Formula & Symmetry & System & Functional & Remark & Result & measured \\
\hline
sinoite (Si2N2O) & - & strained +2.4% in shear between [100] and [010] & HSE06 & - & mean distance to the nearest neighbour 1.661 Å; shortest distance from O to its first shell of neighbours 1.622 Å; longest distance from O to its first shell of neighbours 1.623 Å & - \\
NiPt5As & P4/mmm, No. 123 & - & PBEsol & - & volume 15 Å³/atom & - \\
shandite-type In2Ni3Se2 & - & biaxially strained by +1% in the (0001) plane & r²SCAN & - & strain normal to the (0001) plane -0.782 % & - \\
SnSr3Te4 & Pmm2, No. 25 & under uniaxial strain of +1% in the [001] direction & r²SCAN & - & volume 37 Å³/atom & - \\
Al3PSeS2 & Cm & - & rev-vdW-DF2 & - & hole mass (harmonic mean over directions) 0.932 m_e & - \\
Zr4C2PO & R-3m, No. 166 & - & r²SCAN & - & volume 14 Å³/atom & - \\
Y2SrBaO5 & P-1, No. 2 & P-1 site ordering, fraction of unlike pairs = 0% & TM & doubtful: it includes the strain energy of another functional's geometry & energy of formation -3.2 eV/atom & - \\
GaIrTiMg & F-43m, No. 216 & - & r²SCAN & - & energy of formation -0.6 eV/atom & - \\
GaLiLa & P6_3/mmc, No. 194 & - & PBEsol & - & energy of formation -0.3 eV/atom & - \\
MoRuS4Cl & P4/nmm, No. 129 & - & r2SCAN+rVV10 & - & lowest optical phonon at the zone centre (negative if imaginary) -85.26 cm⁻¹ & - \\
InAu2Co & Pmmm, No. 47 & - & HSE06 & - & net moment 0.0 μB/atom & - \\
Pu5Si3 & I4/mcm & - & PBEsol & - & volume 21 Å³/atom & volume = 22.16 Å³/atom (diffraction) \\
Al4InP4Sb & R3m, No. 160 & - & PBEsol & - & calculated smallest direct gap 0.648 eV & - \\
CH3F2NOS & P-1, No. 2 & under 2 GPa & HSE06+D3(BJ) & - & calculated smallest direct gap 6.937 eV & - \\
AuSi4Sb2 & C2/m, No. 12 & - & PET-OMat-S (machine-learned potential) & - & energy of formation 0.3 eV/atom & - \\
Al5FeHf & P4/mmm, No. 123 & under 2.5 GPa & BEEF-vdW & - & density of states within about 0.2 eV of the Fermi level 0.398 states/eV per atom & - \\
Zr3S5Se & R3 & - & rev-vdW-DF2 & - & calculated band gap 0.6 eV & - \\
MoSTe & P6_3mc, No. 186 & - & r2SCAN+D3(BJ) & - & shear modulus (Hill average) 38.96 GPa; Young's modulus (Hill average) 94.17 GPa; elastic constant C11 177.3 GPa; elastic constant C12 41.83 GPa; elastic constant C13 13.53 GPa & - \\
Zr6GeSb2 & P-62c, No. 190 & - & PET-MAD-S 1.6 (machine-learned potential) & - & shear modulus (Hill average) 45.88 GPa; Young's modulus (Hill average) 121.6 GPa; highest zone-centre vibration of the computed cell 270.1 cm⁻¹; Poisson's ratio (Hill average) 0.325; longitudinal speed of sound in a polycrystal 4.950 km/s; transverse speed of sound in a polycrystal 2.521 km/s & - \\
SbInF6 & R-3, No. 148 & biaxially strained by -1.5% in the (0001) plane & sX-LDA & - & calculated band gap 4.3 eV & - \\
C20H14N4 & P-1, No. 2 & under 3 GPa & PBEsol+D3(BJ) & - & mean electron mass 1.69 m_e & - \\
Hg4Mg2SSe5 & P3m1, No. 156 & - & PET-MAD-S 1.6+D3(BJ) (machine-learned potential) & - & volume 28 Å³/atom & - \\
rocksalt CoO & - & biaxially strained by +0.8% in the (110) plane & HSE06 & not the ground state & largest spin moment on one atom 2.707 μB & unstrained CoO (NaCl type, Fm-3m): ordered moment = 3.8 μB (for Co, extrapolated to 0 K) \\
zincblende GaN & F-43m, No. 216 & - & mTASK & - & mean electron mass 0.17 m_e & electron mass = 0.15 m_e (zincblende) \\
NiGeO3 & R-3, No. 148 & - & PBEsol & - & energy of formation -1.3 eV/atom & - \\
LuCoGaO4 & Cm & - & r2SCAN+rVV10 & - & mean electron mass 0.39 m_e & - \\
ReWMoNbSe8 & Pmm2, No. 25 & (010) biaxial strain, ε∥ = +1.5%, ε⊥ = 0 & r²SCAN & - & density of states within about 0.4 eV of the Fermi level 0.389 states/eV per atom & - \\
Pt3OsY2Si4 & P-4m2, No. 115 & biaxially strained by -2.4% in the (001) plane & PBEsol & - & volume 16 Å³/atom & - \\
Al5Mn2Sc & I4/mmm, No. 139 & biaxially strained by -0.8% in the (001) plane & PBEsol & - & density of states within about 0.4 eV of the Fermi level 0.427 states/eV per atom; largest spin moment on one atom 2.192 μB; energy relative to the unstrained cell 1.611 meV/atom; mean in-plane stress, positive in tension -2.176 GPa & - \\
SbAs3Te6 & P21/m & +1.2% biaxial strain in the (001) plane & r²SCAN & - & hole mass (harmonic mean over directions) 0.381 m_e; energy relative to the unstrained cell 1.127 meV/atom; mean in-plane stress, positive in tension 0.446 GPa & - \\
PtCoCa2N & P4/mmm, No. 123 & - & HSE06 & - & volume 17 Å³/atom & - \\
CoPd & R-3m & at 10 GPa & r2SCAN+SOC & - & calculated band gap 0.0 eV & Pd0.5Co0.5 (alloy) at ambient pressure: band gap = 0 eV (metallic, no gap) \\